{"compound": "CdPtInPb", "space_group": "F-43m", "method": "GGA-PBEsol", "crystal density [g/cm3]": 12.24, "mean nearest-neighbour (NN) spacing [Å]": 3.027, "unit-cell parameter a [Å]": 6.991, "Cd-site bond length averaged over the 8 nearest neighbours [Å]": 3.027}
{"compound": "Cr2CuK3O8", "space_group": "P-3m1, no. 164", "method": "GGA-PBE", "crystal density [g/cm3]": 3.201, "mean nearest-neighbour (NN) spacing [Å]": 1.938, "unit-cell parameter a [Å]": 5.739, "unit-cell parameter c [Å]": 7.507, "Cu-site bond length averaged over the 6 nearest neighbours [Å]": 2.189}
{"compound": "Al2LaCsAs2", "space_group": "Pm, no. 6", "method": "GGA-PBE", "crystal density [g/cm3]": 3.749, "mean nearest-neighbour (NN) spacing [Å]": 2.836, "unit-cell parameter a [Å]": 5.679, "cell parameter along the b axis [Å]": 4.160, "unit-cell parameter c [Å]": 9.118, "angle β between the conventional lattice vectors a and c [degrees]": 102.1}
{"compound": "Al2BiLaO6", "space_group": "P4/mmm, no. 123", "method": "GGA-PBE", "crystal density [g/cm3]": 7.494, "mean nearest-neighbour (NN) spacing [Å]": 2.058, "unit-cell parameter a [Å]": 3.808, "unit-cell parameter c [Å]": 7.605, "Bi-site bond length averaged over the 12 nearest neighbours [Å]": 2.693}
{"compound": "CdAu", "space_group": "P6_3/mmc, no. 194", "method": "GGA-PBEsol", "crystal density [g/cm3]": 11.84, "mean nearest-neighbour (NN) spacing [Å]": 2.765, "unit-cell parameter a [Å]": 4.308, "unit-cell parameter c [Å]": 5.400, "Cd-site bond length averaged over the 6 nearest neighbours [Å]": 2.830, "measured": "CdAu (trigonal, P31m): density 14.02 g/cm³ (298 K, X-ray density, X-ray diffraction)"}
{"compound": "AlCaAgAs2", "space_group": "Pmmm, no. 47", "method": "GGA-PBE", "crystal density [g/cm3]": 3.887, "mean nearest-neighbour (NN) spacing [Å]": 2.728, "unit-cell parameter a [Å]": 3.931, "cell parameter along the b axis [Å]": 4.908, "unit-cell parameter c [Å]": 7.191, "Ag-site bond length averaged over the 4 nearest neighbours [Å]": 2.717}
{"compound": "VNbTaN3", "space_group": "P-6m2, no. 187", "system": "P-6m2 order with 14% unlike pairs", "method": "r²SCAN", "crystal density [g/cm3]": 10.01, "mean nearest-neighbour (NN) spacing [Å]": 2.162, "unit-cell parameter a [Å]": 2.891, "unit-cell parameter c [Å]": 16.81}
{"compound": "MoTiN", "space_group": "R3m, no. 160", "method": "GGA-PBE", "crystal density [g/cm3]": 7.100, "mean nearest-neighbour (NN) spacing [Å]": 2.089, "unit-cell parameter a [Å]": 2.989, "unit-cell parameter c [Å]": 14.31, "N-site bond length averaged over the 6 nearest neighbours [Å]": 2.096}
{"compound": "MoMnZnAl9", "space_group": "P-6m2", "method": "GGA-PBE", "crystal density [g/cm3]": 3.951, "mean nearest-neighbour (NN) spacing [Å]": 2.640, "unit-cell parameter a [Å]": 8.762, "unit-cell parameter c [Å]": 2.902, "Zn-site bond length averaged over the 14 nearest neighbours [Å]": 3.087}
{"compound": "PdRb2F6", "space_group": "Fm-3m, no. 225", "system": "-2% biaxial strain in the (001) plane", "method": "GGA-PBEsol", "crystal density [g/cm3]": 4.246, "mean nearest-neighbour (NN) spacing [Å]": 2.159, "shortest center-to-vertex distance in the Rb coordination polyhedron [Å]": 2.976, "distance from rubidium to the furthest atom in its first coordination sphere [Å]": 3.026, "out-of-plane strain normal to (001) [%]": 1.661}
{"compound": "ruthenium disulfide", "space_group": "P4_2/mnm, no. 136", "method": "GGA-PBEsol", "crystal density [g/cm3]": 5.416, "mean nearest-neighbour (NN) spacing [Å]": 2.301, "unit-cell parameter a [Å]": 5.280, "unit-cell parameter c [Å]": 3.633, "S-site bond length averaged over the 3 nearest neighbours [Å]": 2.309, "measured": "RuS2 (phase not stated): density 6.14 g/cm³ (powder, black precipitate from aqueous solution)"}
{"compound": "CuNaB2Te4", "space_group": "I422, no. 97", "method": "GGA-PBEsol", "crystal density [g/cm3]": 6.040, "mean nearest-neighbour (NN) spacing [Å]": 2.453, "unit-cell parameter a [Å]": 7.544, "unit-cell parameter c [Å]": 5.976, "Cu-site bond length averaged over the 10 nearest neighbours [Å]": 3.159}
{"compound": "Pb3GeTe4", "space_group": "Cm, no. 8", "system": "at 3 GPa", "method": "rev-vdW-DF2", "crystal density [g/cm3]": 8.054, "mean nearest-neighbour (NN) spacing [Å]": 3.013, "average distance from the Te site to the atoms in its nearest-neighbour shell [Å]": 3.094}
{"compound": "GaNbO4", "space_group": "I-4m2", "method": "GGA-PBEsol", "crystal density [g/cm3]": 5.159, "mean nearest-neighbour (NN) spacing [Å]": 1.963, "unit-cell parameter a [Å]": 3.812, "unit-cell parameter c [Å]": 10.04, "Ga-site bond length averaged over the 6 nearest neighbours [Å]": 2.005}
{"compound": "Ga3PAs2", "space_group": "P3m1, no. 156", "system": "P3m1 order with 33% unlike pairs", "method": "GGA-PBEsol", "crystal density [g/cm3]": 4.958, "mean nearest-neighbour (NN) spacing [Å]": 2.401, "unit-cell parameter a [Å]": 3.936, "unit-cell parameter c [Å]": 19.47}
{"compound": "LuGe2TaO6", "space_group": "P4/mmm", "method": "GGA-PBEsol", "crystal density [g/cm3]": 7.309, "mean nearest-neighbour (NN) spacing [Å]": 2.131, "unit-cell parameter a [Å]": 4.074, "unit-cell parameter c [Å]": 8.174, "Lu-site bond length averaged over the 6 nearest neighbours [Å]": 2.071}
{"compound": "rock-salt YS", "space_group": "Fm-3m", "method": "GGA-PBEsol", "crystal density [g/cm3]": 4.941, "mean nearest-neighbour (NN) spacing [Å]": 2.729, "unit-cell parameter a [Å]": 5.458, "Y-site bond length averaged over the 6 nearest neighbours [Å]": 2.729, "measured": "density 4.95 g/cm³, a = 5.466 Å"}
{"compound": "Al3B3N4As2", "space_group": "Amm2", "method": "PBE+D3(BJ)", "crystal density [g/cm3]": 3.151, "mean nearest-neighbour (NN) spacing [Å]": 1.654, "unit-cell parameter a [Å]": 6.656, "cell parameter along the b axis [Å]": 2.828, "unit-cell parameter c [Å]": 17.88, "average distance from the As site to the atoms in its nearest-neighbour shell [Å]": 1.964}
{"compound": "NaAg", "space_group": "Fd-3m", "method": "GGA-PBE", "crystal density [g/cm3]": 4.978, "mean nearest-neighbour (NN) spacing [Å]": 3.049, "unit-cell parameter a [Å]": 7.042, "Ag-site bond length averaged over the 8 nearest neighbours [Å]": 3.049}
{"compound": "Rh3Cu3Al2", "space_group": "R-3m", "method": "GGA-PBE", "crystal density [g/cm3]": 8.444, "mean nearest-neighbour (NN) spacing [Å]": 2.533, "unit-cell parameter a [Å]": 4.254, "unit-cell parameter c [Å]": 20.83, "average distance from the Rh site to the atoms in its nearest-neighbour shell [Å]": 2.756}
{"compound": "cubic perovskite rubidium manganese fluoride", "space_group": "Pm-3m, no. 221", "system": "+2% uniaxial strain along [110]", "method": "LDA", "crystal density [g/cm3]": 4.646, "mean nearest-neighbour (NN) spacing [Å]": 2.229, "shortest center-to-vertex distance in the Rb coordination polyhedron [Å]": 2.891, "distance from rubidium to the furthest atom in its first coordination sphere [Å]": 2.972, "⟨ε⊥⟩ [%]": -0.591, "measured": "unstrained RbMnF3 (perovskite, Pm-3m): density 4.32 g/cm³"}
{"compound": "germanium dioxide", "space_group": "C2, no. 5", "method": "GGA-PBEsol", "crystal density [g/cm3]": 2.946, "unit-cell parameter a [Å]": 7.857, "cell parameter along the b axis [Å]": 12.74, "unit-cell parameter c [Å]": 5.164, "angle β between the conventional lattice vectors a and c [degrees]": 114.1, "measured": "GeO2 (tetragonal, P42/mnm): density 6.239 g/cm³ (298 K)"}
{"compound": "Zr2CaPbO6", "space_group": "I-42m, no. 121", "method": "r²SCAN", "crystal density [g/cm3]": 6.397, "mean nearest-neighbour (NN) spacing [Å]": 2.186, "unit-cell parameter a [Å]": 5.716, "unit-cell parameter c [Å]": 8.352, "Zr-site bond length averaged over the 6 nearest neighbours [Å]": 2.094}
{"compound": "Mg3Pb3S4Se2", "space_group": "Cm", "method": "GGA-PBEsol", "crystal density [g/cm3]": 6.001, "mean nearest-neighbour (NN) spacing [Å]": 2.710, "unit-cell parameter a [Å]": 13.24, "cell parameter along the b axis [Å]": 3.936, "unit-cell parameter c [Å]": 11.45, "angle β between the conventional lattice vectors a and c [degrees]": 114.5}
{"compound": "ZrHfPb2O6", "space_group": "Pmm2, no. 25", "method": "GGA-PBEsol", "crystal density [g/cm3]": 9.074, "mean nearest-neighbour (NN) spacing [Å]": 2.130, "unit-cell parameter a [Å]": 4.109, "cell parameter along the b axis [Å]": 8.221, "unit-cell parameter c [Å]": 4.226, "Zr-site bond length averaged over the 5 nearest neighbours [Å]": 2.061}
{"compound": "ZnCoPb2Se4", "space_group": "P4/mmm, no. 123", "method": "GGA-PBEsol", "crystal density [g/cm3]": 6.460, "mean nearest-neighbour (NN) spacing [Å]": 2.485, "unit-cell parameter a [Å]": 4.621, "unit-cell parameter c [Å]": 10.29, "average distance from the Se site to the atoms in its nearest-neighbour shell [Å]": 2.295}
{"compound": "NiCrO4", "space_group": "Cmcm", "method": "GGA-PBEsol", "crystal density [g/cm3]": 4.365, "mean nearest-neighbour (NN) spacing [Å]": 1.703, "unit-cell parameter a [Å]": 5.430, "cell parameter along the b axis [Å]": 8.086, "unit-cell parameter c [Å]": 6.054, "Ni-site bond length averaged over the 6 nearest neighbours [Å]": 1.983, "measured": "a = 5.484, b = 8.22 Å (powder, X-ray diffraction, on the paper's own axes)"}
{"compound": "WGe", "space_group": "P2_13, no. 198", "method": "GGA-PBEsol", "crystal density [g/cm3]": 14.01, "mean nearest-neighbour (NN) spacing [Å]": 2.488, "unit-cell parameter a [Å]": 4.954, "W-site bond length averaged over the 13 nearest neighbours [Å]": 2.834}
{"compound": "Sc2CO", "space_group": "P-6m2, no. 187", "method": "GGA-PBEsol", "crystal density [g/cm3]": 3.557, "mean nearest-neighbour (NN) spacing [Å]": 2.177, "unit-cell parameter a [Å]": 3.771, "unit-cell parameter c [Å]": 4.470, "Sc-site bond length averaged over the 5 nearest neighbours [Å]": 2.200}
{"compound": "Sn4V4Co3", "space_group": "P3m1, no. 156", "method": "GGA-PBEsol", "remark": "doubtful", "crystal density [g/cm3]": 8.476, "mean nearest-neighbour (NN) spacing [Å]": 2.553, "unit-cell parameter a [Å]": 4.280, "unit-cell parameter c [Å]": 10.56, "average distance from the V site to the atoms in its nearest-neighbour shell [Å]": 2.790}
{"compound": "TaBa2ScO6", "space_group": "P4/mmm, no. 123", "system": "P4/mmm order with 67% unlike pairs", "method": "GGA-PBEsol", "crystal density [g/cm3]": 7.166, "mean nearest-neighbour (NN) spacing [Å]": 2.179, "unit-cell parameter a [Å]": 5.817, "unit-cell parameter c [Å]": 4.085}
{"compound": "GeSSe", "space_group": "P3m1, no. 156", "method": "PBE+D3(BJ)", "crystal density [g/cm3]": 4.892, "mean nearest-neighbour (NN) spacing [Å]": 2.480, "unit-cell parameter a [Å]": 3.508, "unit-cell parameter c [Å]": 5.849, "Ge-site bond length averaged over the 6 nearest neighbours [Å]": 2.495, "measured": "GeSSe (α): density 4 g/cm³"}